Computed values

- rock-salt SnP: PBE+D3 density of states within about 0.2 eV of the Fermi level 0.317 states/eV per atom, mean Fermi velocity 13.91 10⁵ m/s
- HfW2CN2 in P3m1, trigonal, pressurized to 3 GPa: r²SCAN density of states within about 0.2 eV of the Fermi level 0.409 states/eV per atom
- CoAu2Cu intermetallic in C2/m, monoclinic: GGA-PBEsol density of states within about 0.2 eV of the Fermi level 1.014 states/eV per atom, spin polarisation near the Fermi level -72.22 %, largest spin moment on one atom 1.711 μB
- CoNiGeSi in Pmc21, orthorhombic, sheared by +5.4% between the [001] and [100] axes: MS2 density of states within about 0.2 eV of the Fermi level 0.301 states/eV per atom
- lithium iridium osmium oxide (Li2IrOsO6) in R-3, rhombohedral: LDA density of states within about 0.2 eV of the Fermi level 0.427 states/eV per atom
- hafnium carbide (HfC) in Fm-3m, cubic, in the TaC lattice: GGA-PBE density of states within about 0.2 eV of the Fermi level 0.137 states/eV per atom, shear modulus (Hill average) 232.9 GPa, Young's modulus (Hill average) 576.5 GPa, elastic constant C11 790.7 GPa, elastic constant C12 153.7 GPa, elastic constant C44 188.6 GPa [experimental value: unstrained HfC (B1 NaCl, Fm-3m): shear modulus 193 GPa, C12 114 GPa (298 K); unstrained HfC (Fm-3m): Young's modulus 464 GPa, C11 500 GPa, C44 180 GPa]
- Ru2Al3 in P63/mmc: LAK density of states within about 0.2 eV of the Fermi level 0.451 states/eV per atom
- europium hydride (EuH2) in Fm-3m, cubic: GGA-PBEsol (remark: doubtful) density of states within about 0.2 eV of the Fermi level 0.981 states/eV per atom, spin polarisation near the Fermi level 90.46 %
- tin lead germanide (SnPbGe2) in P-4m2, tetragonal, [100] axis strained uniaxially by +0.75%: LDA density of states within about 0.2 eV of the Fermi level 0.067 states/eV per atom, energy relative to the unstrained cell 0.366 meV/atom, uniaxial stress, positive in tension 0.563 GPa
- LaHgAl3 in I4mm: GGA-PBE (remark: doubtful) density of states within about 0.2 eV of the Fermi level 0.395 states/eV per atom
- Ti5CN4 in Immm, -1.6% uniaxial strain along [001]: GGA-PBE density of states within about 0.2 eV of the Fermi level 0.384 states/eV per atom, energy relative to the unstrained cell 3.728 meV/atom, uniaxial stress, positive in tension -7.484 GPa
- Sn3Pb3Si2 in Pmm2, at 2 GPa: r²SCAN density of states within about 0.2 eV of the Fermi level 0.143 states/eV per atom
- In2CO in P3m1: r²SCAN density of states within about 0.2 eV of the Fermi level 0.184 states/eV per atom, mean Fermi velocity 4.194 10⁵ m/s
- barium tantalum tin oxide (Ba2TaSnO6) in P4/mmm, tetragonal, +3.6% biaxial strain in (001), no Poisson relaxation: GGA-PBEsol density of states within about 0.2 eV of the Fermi level 0.096 states/eV per atom, mean in-plane stress, positive in tension 11.21 GPa
- Ru2FeNi intermetallic in C2/m, monoclinic, under biaxial strain of -2.4% in the (001) plane: PW91 density of states within about 0.2 eV of the Fermi level 1.069 states/eV per atom, mean Fermi velocity 3.720 10⁵ m/s, spin polarisation near the Fermi level 2.68 %, largest spin moment on one atom 2.204 μB
- Ag2CuBi intermetallic in P3m1, trigonal, pressurized to 2.5 GPa: r²SCAN (remark: doubtful: the k-mesh, or the interpolation on it, may be too coarse) density of states within about 0.2 eV of the Fermi level 0.330 states/eV per atom, mean Fermi velocity 8.958 10⁵ m/s
- TlGaBi2 intermetallic in P4/mmm, tetragonal: r²SCAN+SOC density of states within about 0.2 eV of the Fermi level 0.462 states/eV per atom, mean Fermi velocity 5.687 10⁵ m/s
- AuAg3 in Pm-3m, on the lattice of AuZn3: GGA-PBEsol density of states within about 0.2 eV of the Fermi level 0.274 states/eV per atom, shear modulus (Hill average) 65.08 GPa, Young's modulus (Hill average) 180.6 GPa, elastic constant C11 310.2 GPa, elastic constant C12 244.7 GPa, elastic constant C44 102.8 GPa
- Ti4NbN5 in Immm: GGA-PBEsol density of states within about 0.2 eV of the Fermi level 0.427 states/eV per atom
- tin molybdenum selenide (SnMoSe4) in P-3m1, trigonal: GGA-PBE (remark: doubtful) density of states within about 0.2 eV of the Fermi level 0.287 states/eV per atom
- lanthanum iron aluminum oxide (La2FeAlO6) in P4/mmm, tetragonal: GGA-PBEsol density of states within about 0.2 eV of the Fermi level 0.259 states/eV per atom, spin polarisation near the Fermi level -58.07 %
- palladium nickel silicide (PdNiSi2) in P21/m, monoclinic, under biaxial strain of +1% in the (001) plane: GGA-PBEsol density of states within about 0.2 eV of the Fermi level 0.310 states/eV per atom, energy relative to the unstrained cell 1.699 meV/atom, mean in-plane stress, positive in tension 2.220 GPa
- TiCo2Al in P4/mmm, +3% biaxial strain in the (110) plane, other dimensions held: GGA-PBE density of states within about 0.2 eV of the Fermi level 0.494 states/eV per atom, mean Fermi velocity 3.136 10⁵ m/s, spin polarisation near the Fermi level 65.54 %, largest spin moment on one atom 0.646 μB, energy relative to the unstrained cell 24.10 meV/atom, mean in-plane stress, positive in tension 10.26 GPa [experimental value: unstrained TiCo2Al (Fm-3m): ordered moment 0.35 μB (for Co)]
- delta-TaN in Fm-3m: MS2 density of states within about 0.2 eV of the Fermi level 0.404 states/eV per atom, shear modulus (Hill average) 116.4 GPa, Young's modulus (Hill average) 315.2 GPa, elastic constant C11 771.5 GPa, elastic constant C12 154.0 GPa, elastic constant C44 52.10 GPa [experimental value: TaN (hcp): Young's modulus 575.6 GPa]
- Ti2MnFe intermetallic in P4/mmm, tetragonal, under biaxial strain of +2.25% in the (001) plane: PBE+D2 density of states within about 0.2 eV of the Fermi level 0.630 states/eV per atom, mean Fermi velocity 3.806 10⁵ m/s, spin polarisation near the Fermi level -52.35 %, largest spin moment on one atom 0.818 μB
- MnFeB8 in P2/m: GGA-PBEsol density of states within about 0.2 eV of the Fermi level 0.192 states/eV per atom, spin polarisation near the Fermi level -9.52 %, largest spin moment on one atom 0.530 μB
- titanium zirconium niobium silicide (TiZr2NbSi4) in Pmmm, orthorhombic, under biaxial strain of +1.2% in the (001) plane: GGA-PBEsol density of states within about 0.2 eV of the Fermi level 0.523 states/eV per atom, energy relative to the unstrained cell 2.090 meV/atom, mean in-plane stress, positive in tension 1.825 GPa
- La2AgGa intermetallic in P4/mmm, tetragonal, pressurized to 6 GPa: PW91 density of states within about 0.2 eV of the Fermi level 0.857 states/eV per atom
- CrAsSe4, nanosheet, under an in-plane biaxial strain of -1.5%: GGA-PBEsol density of states within about 0.2 eV of the Fermi level 0.464 states/eV per atom, spin polarisation near the Fermi level 32.74 %, largest spin moment on one atom 2.340 μB, energy relative to the unstrained cell 5.051 meV/atom, mean in-plane stress, positive in tension -1.504 N/m
- PtNi3GeSi3 in Pm, monoclinic, ε = +3% along [100], all other strain components zero: r²SCAN density of states within about 0.2 eV of the Fermi level 0.275 states/eV per atom
- CsCl-type IrAl, pressurized to 5 GPa: r²SCAN density of states within about 0.2 eV of the Fermi level 0.219 states/eV per atom, mean Fermi velocity 5.213 10⁵ m/s, melting point 2876 K [experimental value: IrAl (Pm-3m) at ambient pressure: melting point 2393 K (phase-diagram study by thermal analysis)]
- cobalt nickel oxide (CoNiO4), nanosheet, +2% uniaxial strain along the shortest lattice vector: PW91 density of states within about 0.2 eV of the Fermi level 0.422 states/eV per atom, spin polarisation near the Fermi level -93.18 %, largest spin moment on one atom 0.756 μB